Simulation summary

compound  space group  system  experiment  method  atomic volume [A^3/atom]
fluorite-type SrCl2  Fm-3m  -1.5% uniaxial strain along [111]  unstrained SrCl2 (Fm-3m): volume = 28.30 Å³/atom (diffraction)  r²SCAN  28.4
Ta2CuAl5  P4/mmm  -  -  PBEsol  15.4
rock-salt ScN  Fm-3m  at 2 GPa  ScN (Fm-3m) at ambient pressure: volume = 10.94 Å³/atom (diffraction)  r2SCAN+rVV10  11.3
fcc metallic lead  -  at 2 GPa  Pb (Fm-3m) at ambient pressure: volume = 30.33 Å³/atom (diffraction)  PBEsol  28.9
pyrite-type rhodium diselenide  -  -  volume = 17.84 Å³/atom (diffraction)  PBE  18.9
ZrNbCN  P3m1, No. 156  -  -  r²SCAN  11.7
Mg6Sb3As  Cm, No. 8  -  -  PBEsol  24.6
Zn2STe  P-4m2  -1.5% biaxial strain in the (001) plane  -  Stillinger-Weber (force field)  24.0
rock-salt tantalum monocarbide  Fm-3m, No. 225  +0.8% biaxial strain in the (001) plane  unstrained TaC (Fm-3m): volume = 11.04 Å³/atom (diffraction)  PBEsol  11.1
rock-salt YAs  Fm-3m  -  volume = 24.21 Å³/atom (diffraction)  PBEsol  23.7
Zn2SeTe  P-4m2, No. 115  +2% uniaxial strain along [001]  -  PET-MAD-S 1.6 (machine-learned potential)  25.7
CoSn  Pm-3m  -  -  r²SCAN  15.4